Computed values

Calculations on CoAgCuPd in P3m1 with MACE-MPA-0 (machine-learned potential) yield an enthalpy of formation of 0.3 eV/atom.

With PBEsol, we obtain for HfZrTiSiO8 in P2 an enthalpy of formation of -3.2 eV/atom.

Calculations on Ag4GeCS6 in Cm with LDA (remark: doubtful: it includes the strain energy of another functional's geometry) yield an enthalpy of formation of 0.0 eV/atom.

Calculations on Tl2SnF6 in P-3m1 with PBE yield an enthalpy of formation of -2.2 eV/atom.

Calculations on rocksalt silver monochloride with PW91 yield an enthalpy of formation of -0.5 eV/atom. In experiments on it, the formation enthalpy is -127.1 kJ/mol, or -0.6587 eV/atom (chlorargyrite, 298.15 K).

With PET-OMAD-S (machine-learned potential), we obtain for Ga2Al3AsSb4 in Imm2 an enthalpy of formation of -0.2 eV/atom.

With PET-OMat-S (machine-learned potential), we obtain for GeSi4C in P3m1 an enthalpy of formation of 0.3 eV/atom.

With PET-OMAD-S (machine-learned potential), we obtain for an atomically thin sheet of ordered PbTe0.5Se0.5 an enthalpy of formation of -0.3 eV/atom.

With r2SCAN, we obtain for InGa2P2As in P3m1 (remark: doubtful: it includes the strain energy of another functional's geometry) an enthalpy of formation of -0.4 eV/atom.

With PET-OMAD-S (machine-learned potential), we obtain for Bi2ZnS4 in I-42d an enthalpy of formation of -0.5 eV/atom.

With r2SCAN, we obtain for sodium metatantalate in R-3 an enthalpy of formation of -2.9 eV/atom. In experiments on NaTaO3 (orthorhombic perovskite, Pnma), the formation enthalpy is -1378 kJ/mol (powder, 298 K, oxide melt solution calorimetry with thermochemical cycle).

With LDA, we obtain for ScVGe4 in F222 (remark: doubtful: it includes the strain energy of another functional's geometry) an enthalpy of formation of -0.3 eV/atom.

With r2SCAN+D3(BJ)-ATM, we obtain for an atomically thin sheet of NbMoReS6 in Cm (thickness 1 layer) an enthalpy of formation of -1.0 eV/atom.

Calculations on IrCuGe2 in Pnnm with PET-MAD-S 1.6 (machine-learned potential) yield an enthalpy of formation of -0.2 eV/atom.

With PBEsol, we obtain for MgZnCdO3 in Cm (remark: doubtful: it includes the strain energy of another functional's geometry) an enthalpy of formation of -1.7 eV/atom.

Calculations on ordered Zr0.5Ti0.5 in C2/m with PBE yield an enthalpy of formation of 0.1 eV/atom.

With PET-OMAD-S+D3(BJ) (machine-learned potential), we obtain for an atomically thin sheet of Hf2ZrS3Se3 in Cm (thickness 1 layer) an enthalpy of formation of -1.3 eV/atom.

Calculations on ScYAlN3 in Cc with r2SCAN yield an enthalpy of formation of -1.7 eV/atom.

With LDA, we obtain for NbWS4 in Cm (remark: doubtful: it includes the strain energy of another functional's geometry) an enthalpy of formation of -1.1 eV/atom.

Calculations on a sheet of ZnHgTi2O4Cl4 with PBE yield an enthalpy of formation of -1.8 eV/atom.

With PBEsol, we obtain for epsilon-Ti2N in P42/mnm an enthalpy of formation of -1.5 eV/atom. When it is measured, the formation enthalpy is -397.4 kJ/mol (handbook value quoted as experimental).

Calculations on an atomically thin sheet of LuLaTe6 in Amm2 (thickness 1 layer) with optB88-vdW (remark: doubtful: it includes the strain energy of another functional's geometry) yield an enthalpy of formation of -0.9 eV/atom.

With PBE, we obtain for Sc4ZrTi2O12 in R-3 an enthalpy of formation of -3.3 eV/atom.

Calculations on Ga4Al2SbAs5 in Cm with r2SCAN (remark: doubtful: it includes the strain energy of another functional's geometry) yield an enthalpy of formation of -0.4 eV/atom.

Calculations on Sn3SiSSe7 in P1 with PET-MAD-S 1.6 (machine-learned potential) yield an enthalpy of formation of -0.4 eV/atom.

Calculations on Al5P3As2 in R3m with PBE (remark: doubtful: it includes the strain energy of another functional's geometry) yield an enthalpy of formation of -0.6 eV/atom.

Calculations on GaAlNP in Pmm2 with PBE (remark: doubtful: it includes the strain energy of another functional's geometry) yield an enthalpy of formation of -0.4 eV/atom.

With r2SCAN, we obtain for MgSn2GeO4 in Pm (remark: doubtful: it includes the strain energy of another functional's geometry) an enthalpy of formation of -1.6 eV/atom.

With PBEsol, we obtain for CaMgScGe2 in Cmmm an enthalpy of formation of -0.6 eV/atom.

With LDA, we obtain for SnGeTeSe in Pm (remark: doubtful: it includes the strain energy of another functional's geometry) an enthalpy of formation of -0.2 eV/atom.

Calculations on NbNiSi in F-43m with PET-OMat-S (machine-learned potential) yield an enthalpy of formation of -0.4 eV/atom.

With PBEsol, we obtain for ZrSnS4 in Imma an enthalpy of formation of -0.9 eV/atom.